DFT results

| compound | symmetry | system | observed | method | remark | result |
|---|---|---|---|---|---|---|
| Sr₂PtO₂S₂ | Imm2 | +1% uniaxial strain along [001] | - | DFT-PBE | - | strain energy 0.798 meV atom⁻¹; uniaxial stress (tension positive) 1.455 GPa |
| VMoC | I4̄m2 | - | - | PET-OMat-S (machine-learned potential) | - | lowest zone-center optical phonon frequency (negative if imaginary) 140.8 cm^-1 |
| rock-salt NiO | - | +2% biaxial strain in the (001) plane, other dimensions held | - | rigid-ion Morse (force field) | not the ground state | strain energy 9.670 meV atom⁻¹; avg. in-plane stress (+ = tension) 7.883 GPa |
| Ir2GeSi | Pmn21 | -3% uniaxial strain along [100] | - | DFT-PBE | - | mean atomic volume 15.1 Å^3/atom |
| CsOs2O6 | Fd-3m | +3% biaxial strain in the (001) plane | - | PET-OMAD-S (machine-learned potential) | - | strain energy 19.50 meV atom⁻¹; avg. in-plane stress (+ = tension) 6.861 GPa |
| Zn₃PAs | Cmme | at 8 GPa | - | DFT-PBEsol | - | DOS within ~0.2 eV of E_F 0.173 states/eV per atom |
| NaC | I4₁/acd | +0.75% biaxial strain in the (001) plane | - | HSE06@PBE | - | theoretical band gap E_g 4.63 eV |
| Fe3ZnC | Pm-3m | -0.8% biaxial strain in the (001) plane | - | DFT-PBE | - | magnetization M 0.82 Bohr magnetons per atom |
| Mg₁₀TlGa | C2 | -1.5% biaxial strain in the (001) plane | - | DFT-PBE | - | mean atomic volume 22.1 Å^3/atom |
| stishovite (SiO₂) | - | - | optical gap = 8.75 eV (single crystal, 290 K, optical absorption threshold) | GW (G0W0 from PBE) | - | theoretical E_g (direct) 7.770 eV |
| Ag₂In | P6₃/mmc | - | - | MS2 | - | theoretical band gap E_g 0.00 eV |
| TiWO₅ | Amm2 | - | - | DFT-PBEsol | - | distance from O to its farthest first-shell neighbor 2.003 angstrom |
| CrNiO₂ | P3m1 | - | - | AM05 | doubtful: it includes the strain energy of another functional's geometry | E_form -0.88 eV/atom |
| ordered Sr₀.₅Ca₀.₅O | P6̄m2 | +1% uniaxial strain along [1-100] | - | WC | doubtful | effective mass of electrons 0.76 mₑ |
| SnSi₂O₆ | C2 | -2.4% biaxial strain in the (100) plane | - | SevenNet-l3i5 (machine-learned potential) | - | mean atomic volume 14.3 Å^3/atom |
| chalcopyrite MgSiP₂ | - | +0.8% uniaxial strain along [001] | unstrained MgSiP2 (chalcopyrite, I-42d): band gap = 2.03 eV (298 K, pseudodirect, E perpendicular to c, photoconductivity) | HSE06@PBE | - | theoretical E_g (direct) 1.984 eV |
| Mg₄HfTiO₈ | P222₁ | +2.4% biaxial strain in the (001) plane | - | DFT-HSE06 | - | theoretical E_g (direct) 5.359 eV |
| Gd₅Si₃C | P6₃/mcm | - | - | PBE+U | - | maximum local spin moment 6.980 μB |
| K | Im3̄m | - | volume = 75.62 Å³/atom (diffraction) | r2SCAN+SOC | - | mean atomic volume 76.3 Å^3/atom |
| Ca₄GeN₄ | P2₁/c | +3% biaxial strain in the (010) plane | - | DFT-r2SCAN | doubtful | directionally averaged hole effective mass (harmonic mean) 1.086 mₑ; strain energy 16.21 meV atom⁻¹ |
| ZrSi2O6 | C222 | +1% uniaxial strain along [100] | - | DFT-PBE | - | distance from O to its farthest first-shell neighbor 1.633 angstrom; mean transverse normal strain -0.354 % |
| Hf₆Co₇Al₁₆ | Fm3̄m | - | - | DFT-PBE | - | a-axis lattice constant 11.98 angstrom |
| Ta2W3CN4 | P-6m2 | +2% biaxial strain in the (11-20) plane | - | DFT-PBE | - | theoretical band gap E_g 0.00 eV |
| ZrSnSi₂O₈ | Immm | -4.5% biaxial strain in the (001) plane, other dimensions held | - | DFT-PBEsol | - | directionally averaged hole effective mass (harmonic mean) 1.553 mₑ; strain energy 110.2 meV atom⁻¹; avg. in-plane stress (+ = tension) -42.67 GPa |